First-principles data

r2SCAN+rVV10 run on LiSbSeS in Pnma finished: modulus of elasticity in shear = 15 GPa, E-modulus = 40 GPa
r2SCAN+rVV10 run on tetragonal Th₂NiPtSn₂ in P4̄m2 finished: modulus of elasticity in shear = 50 GPa, E-modulus = 132 GPa
r2SCAN+rVV10 run on rhombohedral V₂Mo₂O₁₁ in R3̄m finished: modulus of elasticity in shear = 32 GPa, E-modulus = 82 GPa
r²SCAN run on tetragonal TcGa₂Al in P4₂/mnm finished: modulus of elasticity in shear = 53 GPa, E-modulus = 138 GPa
r²SCAN run on tetragonal Ni₂Cu₂Zn₃ in I4/mmm finished: modulus of elasticity in shear = 59 GPa, E-modulus = 157 GPa
PBEsol run on U3Ni3Sb4 in I-43d finished: modulus of elasticity in shear = 63 GPa, E-modulus = 163 GPa
r²SCAN run on hexagonal LiBaSrBiSe in P6₃mc finished: modulus of elasticity in shear = 25 GPa, E-modulus = 60 GPa
r2SCAN+rVV10 run on hexagonal Cs₂Rb₁₁Ag₂P₅ in P6₃/mmc finished: modulus of elasticity in shear = 5 GPa, E-modulus = 15 GPa
r²SCAN run on triclinic La₁₂Ir₅OsO₃₆ in P1̄ finished: modulus of elasticity in shear = 38 GPa, E-modulus = 100 GPa
r²SCAN run on tetragonal KMn₅Ge₃ in I4/mmm finished: modulus of elasticity in shear = 21 GPa, E-modulus = 53 GPa
r2SCAN+U run on Y18HfMo5O36 in P-3 finished: modulus of elasticity in shear = 60 GPa, E-modulus = 160 GPa
r2SCAN+rVV10 run on ZnSe in P-3m1 finished: modulus of elasticity in shear = 9 GPa, E-modulus = 23 GPa [measured: ZnSe (F-43m): shear modulus 29.1 GPa, Young's modulus 71 GPa (298 K, Irtran 4)]
r2SCAN+rVV10 run on monoclinic GdBi₈Ge₇SbTe₁₉ in Cm finished: modulus of elasticity in shear = 20 GPa, E-modulus = 49 GPa
r²SCAN run on CoIrGe2 in Pmn21 finished: modulus of elasticity in shear = 74 GPa, E-modulus = 194 GPa
PBEsol run on orthorhombic Zr₄Ru₇Si₂Sb₂ in Cmm2 finished: modulus of elasticity in shear = 88 GPa, E-modulus = 231 GPa
r²SCAN run on hexagonal Sc₆Ta₃C₈Br in P6₃/mmc finished: modulus of elasticity in shear = 126 GPa, E-modulus = 306 GPa
PBEsol run on Sc4Ir3Sn in P4/mmm finished: modulus of elasticity in shear = 53 GPa, E-modulus = 143 GPa
r2SCAN+U run on triclinic Li₁₅CuNi₄(PO₄)₈ in P1 finished: modulus of elasticity in shear = 31 GPa, E-modulus = 78 GPa
r²SCAN run on orthorhombic TiCr₂B₄ in Immm, NM calculation finished: modulus of elasticity in shear = 237 GPa, E-modulus = 560 GPa
r²SCAN run on rhombohedral Li₂₀Al₄H₇F₂₅ in R3 finished: modulus of elasticity in shear = 30 GPa, E-modulus = 75 GPa
r²SCAN run on Sc2Hf3ZrC4N2 in Pmma finished: modulus of elasticity in shear = 182 GPa, E-modulus = 433 GPa
r²SCAN run on tetragonal TiNb₃Al₈ in P4/mmm finished: modulus of elasticity in shear = 102 GPa, E-modulus = 244 GPa
r2SCAN+U run on PdMoO4 in C2/c finished: modulus of elasticity in shear = 15 GPa, E-modulus = 35 GPa
r2SCAN+D4 run on AlMo3Si2ON8H3 in Cm finished: modulus of elasticity in shear = 67 GPa, E-modulus = 172 GPa
r²SCAN run on rhombohedral Hf₂Ta₅Fe₆ in R3̄m finished: modulus of elasticity in shear = 86 GPa, E-modulus = 221 GPa
r²SCAN run on orthorhombic Cs₂Rb₂BaSrTh₂O₈ in Pma2 finished: modulus of elasticity in shear = 29 GPa, E-modulus = 74 GPa
r²SCAN run on rhombohedral Rh₃RuO₆ in R3 finished: modulus of elasticity in shear = 101 GPa, E-modulus = 267 GPa
r²SCAN run on NaLi5Ga7AlSb2Te12 in P1 finished: modulus of elasticity in shear = 17 GPa, E-modulus = 43 GPa
r²SCAN run on monoclinic LiSc₄Zn₅ in C2/m finished: modulus of elasticity in shear = 39 GPa, E-modulus = 98 GPa
r²SCAN run on Zn4Ti3Ge3O16 in P1 finished: modulus of elasticity in shear = 77 GPa
r²SCAN run on monoclinic ordered ZrGe₀.₁₂₅Si₀.₈₇₅ in Pm finished: modulus of elasticity in shear = 96 GPa, E-modulus = 236 GPa
r²SCAN run on monoclinic Ti₃MoGe₄Sb₄ in C2/m finished: modulus of elasticity in shear = 89 GPa, E-modulus = 212 GPa